crystal, symmetry, case, method, volume [Å³/atom], experimental value
high quartz (SiO₂), -, at 2 GPa, Vashishta (force field), 12.8, SiO2 (P6222) at ambient pressure: volume 13.23 Å³/atom (diffraction)
RhPt, "R3̄m, No. 166", -, DFT-PBEsol, 14.3, -
cubic perovskite CaSnO₃, "Pm3̄m, No. 221", -, optB88-vdW, 13.6, volume 10.97 Å³/atom (diffraction)
L12-ordered Cu₃Ag, -, -1% biaxial strain in the (001) plane, AM05, 12.6, -
KCoF3, P4/mmm, +0.8% uniaxial strain along [110], MACE-MPA-0 (machine-learned potential), 14.3, unstrained KCoF3 (Pm-3m): volume 13.49 Å³/atom (diffraction)
WMo₃S₃Se₅, "P3m1, No. 156", +1.6% biaxial strain in the (0001) plane, PBE+D3(BJ), 19.3, -
MgZn₄S₄Se, "R3m, No. 160", -, DFT (LDA), 19.9, -
AuGaSeTe, P3m1, -, PET-MAD-S 1.6 (machine-learned potential), 27.6, -
Hf2TaCN2, Pm, -, PET-MAD-S 1.6 (machine-learned potential), 11.5, -
Zr₃SiO₈, "P4/mmm, No. 123", -, SevenNet-l3i5 (machine-learned potential), 10.5, -
VRuSi, "F4̄3m, No. 216", -, rSCAN, 15.3, -
TiCo2Al, P4/mmm, -, RPBE, 12.8, -
Au₃Cu₅Sn₈, "P3̄m1, No. 164", -, SevenNet-0 (machine-learned potential), 20.8, -
zinc-blende GaSb, F-43m, -, DFT-PBE, 29.9, -
Na₂CaSiO₄, "I4̄2m, No. 121", -, DFT-PBEsol, 12.6, Na2CaSiO4 (P213): volume 13.08 Å³/atom (diffraction)
MnFeCo, "I4mm, No. 107", +1% uniaxial strain along [100], DFT-PBEsol, 11.1, -
GeSi₂N₄, "Pm, No. 6", -0.5% biaxial strain in the (100) plane, GFN1-xTB (tight binding), 11.8, -
CuNbWO₆, "R3, No. 146", -, SevenNet-0 (machine-learned potential), 12.4, -
NiCuIn, P3m1, -, revPBE, 15.2, -
h-BaTiO₃, -, -, DFT-PBE, 13.6, "volume 13.21 Å³/atom (296 K, diffraction)"
Rh, "P6₃/mmc, No. 194", -, DFT-PBEsol, 13.7, Rh (Fm-3m): volume 13.75 Å³/atom (diffraction)
Pb₃SiO₈, "Cmmm, No. 65", -, DFT-PBE, 12.8, -
NbP, "Fm3̄m, No. 225", -, DFT-r2SCAN, 16.2, -
HfZrSi₂O₈, "C2/m, No. 12", -, MACE-MPA-0 (machine-learned potential), 10.4, -